DFT results

Calculations on Ag2TiSeTe2 (space group Cmc21, No. 36) with PBEsol yield a mean atomic volume of 27.7 Å^3/atom.
With r2SCAN, we obtain for Mg4SSe2Te (space group Pmm2, No. 25) (remark: without LO-TO splitting) a highest phonon wavenumber at q = 0 (without LO–TO splitting) of 347 1/cm.
With r2SCAN, we obtain for ordered Sn0.875Ge0.125 (space group Cm, No. 8) a calculated band gap of 0.00 eV.
With PBEsol+D3(BJ), we obtain for LiAlC (space group F-43m, No. 216) a calculated band gap of 0.71 eV.
Calculations on SnTe2 (space group R-3m) with HSE06+D3(BJ) yield a calculated band gap of 0.00 eV.
With TASK, we obtain for BaYO2Cl (space group P4mm, No. 99) (remark: doubtful) a mh* (harmonic average over directions) of 4.294 m_e.
With r2SCAN+D3(BJ), we obtain for Al2PBi (space group I-42d, No. 122) (+1.5% uniaxial strain along [001]) a calculated minimum direct band gap of 1.323 eV.
Calculations on BaAs2 (space group C2/c, No. 15) with PBEsol yield a mean atomic volume of 27.5 Å^3/atom. In experiments on BaAs2 (Pc), the volume is 28.99 Å³/atom (diffraction).
With PET-OMat-S (machine-learned potential), we obtain for WRu2Ni (space group I4/mmm, No. 139) a min. optical phonon freq. at Γ (imag. as negative) of 126.8 1/cm.
Calculations on Mn3Pd2PtNi6 (space group C2/m, No. 12) with HSE03 (remark: doubtful: the cell isn't fully relaxed) yield a mean atomic volume of 13.5 Å^3/atom.
Calculations on Cs5AgO2Te (space group P4/mmm) with PBEsol+U (remark: doubtful) yield a mh* (harmonic average over directions) of 1.567 m_e.
With r2SCAN, we obtain for Zn7S5Te2 (space group R3m) a crystal density of 4.708 g/cm³, an average nearest-neighbor distance of 2.369 Å, an a-axis lattice constant of 3.961 Å, a unit-cell edge length c of 67.99 Å and an avg. NN distance at the Zn site (4 neighbors) of 2.431 Å.
Calculations on CoSbTe (space group P213, No. 198) with SevenNet-0 (machine-learned potential) yield a formation energy per atom of -0.24 eV atom⁻¹.
With LDA, we obtain for BaSrNBr (space group R3m, No. 160) a formation energy per atom of -1.55 eV atom⁻¹.
With N12, we obtain for KYRuH6 (space group F-43m, No. 216) an isotropic Poisson ratio (VRH) of 0.276, an aggregate compressional wave velocity VP of 5.106 km s⁻¹, a transverse elastic wave velocity in the polycrystal of 2.841 km s⁻¹ and an elastic-constant Debye temperature TD of 432.3 K.
With PET-OMat-S (machine-learned potential), we obtain for Fe5S4 (space group I4/m, No. 87) (remark: doubtful: it relaxed to a cell whose proportions differ from the given one's by over 8%) an elastic constant C44 of 51.64 GPa, a highest phonon frequency at q = 0 for the cell used in the calculation of 403.0 1/cm, an isotropic Poisson ratio (VRH) of -0.294, an aggregate compressional wave velocity VP of 3.534 km s⁻¹, a transverse elastic wave velocity in the polycrystal of 2.768 km s⁻¹ and an elastic-constant Debye temperature TD of 372.1 K.